First-principles data

Within DFT-r2SCAN, La<sub>2</sub>GdO<sub>4</sub> (lanthanum gadolinium oxide) (P6<sub>3</sub>/mmc) is found to have a volume of 18 Å³ per atom.
Within HSEsol, Na2W4O13 (P-1) is found to have a volume of 13 Å³ per atom.
Within r2SCAN+rVV10, Ga<sub>2</sub>Te (gallium telluride) (I4<sub>1</sub>/amd) is found to have a volume of 28 Å³ per atom.
trisilicon tetranitride (Pnma) was studied in DFT-r2SCAN, where its volume equals 8 Å³ per atom. In experiments on Si3N4 (P63/m), the volume is 10.39 Å³/atom (150 K, diffraction).
La<sub>3</sub>MoAs<sub>5</sub> (lanthanum molybdenum arsenide) (P2<sub>1</sub>/m) was studied in r2SCAN+rVV10, where its volume equals 25 Å³ per atom.
Within r2SCAN+U, ZnSc<sub>2</sub>CrO<sub>6</sub> (zinc scandium chromium oxide) (P-1) is found to have a volume of 12 Å³ per atom.
Within DFT-r2SCAN, GeRuO<sub>4</sub> (P-42<sub>1</sub>m) is found to have a volume of 10 Å³ per atom.
ZnGa2SiAs4 (I-4) was studied in DFT-r2SCAN, where its volume equals 22 Å³ per atom.
PtGaSi (platinum gallium silicide) (P4/nmm) was studied in DFT-r2SCAN, where its volume equals 17 Å³ per atom.
Ca<sub>3</sub>Ru intermetallic (Cmmm) was studied in DFT-r2SCAN, where its volume equals 37 Å³ per atom.
Ag<sub>2</sub>HfGeO<sub>5</sub> (C2/m) was studied in DFT-r2SCAN, where its volume equals 14 Å³ per atom.
CuMg<sub>4</sub>V<sub>2</sub>O<sub>10</sub> (copper magnesium vanadium oxide) (C2/m) was studied in DFT-HSE06, where its volume equals 11 Å³ per atom.
Within DFT-r2SCAN, PrCoIn<sub>2</sub> intermetallic (Cmmm) is found to have a volume of 24 Å³ per atom.
Within r2SCAN+rVV10, ScAsS<sub>3</sub> (Pnma) (NM calculation) is found to have a volume of 22 Å³ per atom.
CaFe<sub>2</sub>ScN<sub>3</sub> (calcium iron scandium nitride) (R3m) was studied in DFT-r2SCAN, where its volume equals 12 Å³ per atom.
Sc2In2N3 (R-3m) was studied in DFT-r2SCAN, where its volume equals 15 Å³ per atom.
Within r2SCAN+U, LiV2O4 (Imma) is found to have a volume of 10 Å³ per atom. As measured, LiV2O4 (Fd-3m) has a volume of 10.00 Å³/atom (295 K, diffraction).
Bi<sub>2</sub>RuO<sub>5</sub> (bismuth ruthenium oxide) (R-3m) was studied in r2SCAN+rVV10, where its volume equals 13 Å³ per atom.
NbMoMn<sub>3</sub>P<sub>5</sub> (niobium molybdenum manganese phosphide) (C222<sub>1</sub>) was studied in r2SCAN+rVV10, where its volume equals 15 Å³ per atom.
Within r2SCAN+rVV10, Mn<sub>2</sub>Sc<sub>2</sub>Se<sub>5</sub> (manganese scandium selenide) (C2/c) is found to have a volume of 22 Å³ per atom.
Within r2SCAN+D4, Hf<sub>2</sub>SBr<sub>2</sub> (P6<sub>3</sub>/mmc) is found to have a volume of 21 Å³ per atom.
In8C (P-3m1) was studied in DFT-r2SCAN, where its volume equals 25 Å³ per atom.
Within DFT-r2SCAN, Hf2V5Ni3 (Pmma) is found to have a volume of 14 Å³ per atom.
Within DFT-r2SCAN, BaZrP<sub>2</sub> (barium zirconium phosphide) (Pnma) is found to have a volume of 27 Å³ per atom.
Within r2SCAN+rVV10, Rh<sub>2</sub>Sb<sub>2</sub>Se<sub>5</sub> (Cm) (NM calculation) is found to have a volume of 24 Å³ per atom.
Ti2Fe3P (P63/mmc) was studied in DFT-r2SCAN, where its volume equals 13 Å³ per atom.
Within DFT-r2SCAN, Zn<sub>7</sub>Be<sub>7</sub>Se<sub>10</sub>S<sub>4</sub> (Fdd2) is found to have a volume of 19 Å³ per atom.
Within r2SCAN+rVV10, NiZnP (F-43m) is found to have a volume of 13 Å³ per atom.
Within r2SCAN+rVV10, Ge<sub>2</sub>MoO<sub>7</sub> (P2<sub>1</sub>) is found to have a volume of 10 Å³ per atom.
Within r2SCAN+U, Mn<sub>2</sub>GeWO<sub>6</sub> (P1) is found to have a volume of 11 Å³ per atom.
Within DFT-r2SCAN, silicon(IV) oxide (I-43m) is found to have a volume of 19 Å³ per atom. When SiO2 (P3221) is measured, the volume is 12.57 Å³/atom (diffraction).
Within r2SCAN+rVV10, LaNbO<sub>3</sub>(O<sub>2</sub>) (P2<sub>1</sub>/c) is found to have a volume of 13 Å³ per atom.